{"formula": "scandium nitride ScN", "sg": "Fm-3m, No. 225", "expt.": "bulk modulus 221 GPa (powder, synchrotron XRD in a diamond anvil cell to 53.9 GPa)", "xc": "GGA-PBE", "bulk modulus [GPa]": 199}